Computed values

compound & space group & system & functional & remark & result & measured \\
\hline
GaInP$_2$ & #25 & - & r²SCAN & - & calculated energy band gap 0.00 eV & GaInP2 (alloy, F-43m): band gap = 1.9 eV (295 K) \\
TiNiZn4Cd2 & P4/mmm & - & WC & - & N(E) within ~0.2 eV of E$_F$ 0.406 states/eV per atom & - \\
orthorhombic Al$_6$Mn & - & -1.6% uniaxial strain along [010] & r²SCAN+rVV10 & - & atomic volume 14.8 Å³ per atom & - \\
Cd$_2$Si & #225 & - & LAK & - & N(E) within ~0.2 eV of E$_F$ 0.168 states/eV per atom; avg. Fermi velocity v$_F$ 8.248 10⁵ m/s & - \\
Ga$_2$CoSc$_2$ & #38 & - & MACE-MPA-0 (machine-learned potential) & - & atomic volume 17.1 Å³ per atom & - \\
CrLaS$_3$ & #148 & - & DFT-LDA & doubtful: the result may have an error that comes from the set-up or the analysis & maximum local spin moment 2.508 μ_B & - \\
C$_6$H$_6$BIO$_2$ & #2 & - & HSE06+D3 & doubtful & hole conductivity effective mass (directional harmonic mean) 4.295 m_0 & - \\
NbSe$_2$ & #186 & +1% uniaxial strain along [11-20] & HSE06+D3(BJ) & - & calculated energy band gap 0.00 eV & unstrained NbSe2 (trigonal prismatic polymorph): band gap = 0 eV (a metal, no gap) \\
Mn$_2$GeSe$_4$ & #121 & - & HSE & - & calculated energy band gap 2.04 eV & - \\
AlInSb$_2$ & #156 & - & GW (G0W0 from PBE) & - & calculated direct band gap 0.862 eV & - \\
HfTi$_3$C$_4$ & #65 & - & MACE-MPA-0 (machine-learned potential) & without LO-TO splitting & maximum zone-center phonon frequency (no LO-TO splitting) 731 cm^-1 & - \\
GeBiSbSe$_4$ & - & two-dimensional (2D) nanosheet & HSE06@PBE & - & electron affinity χ 4.62 eV & - \\
Ni$_4$AuSr & #187 & - & r²SCAN & - & ρ$_{calc}$ 9.146 g/cm^3; mean nearest-neighbour (NN) spacing 2.557 Å; unit-cell edge length a 5.213 Å; unit-cell parameter c 4.006 Å; mean bond length between the Au site and its 6 nearest neighbours 2.565 Å & - \\
SiBr$_4$ & #217 & at 1 GPa & revM06 & - & calculated energy band gap 7.14 eV & - \\
AgAuCl$_6$ & #149 & - & GGA-PBEsol & - & atomic volume 22.7 Å³ per atom & - \\
Zn$_5$CdS$_6$ & #146 & +1.5% uniaxial strain along [11-20] & HSE & - & atomic volume 20.9 Å³ per atom & - \\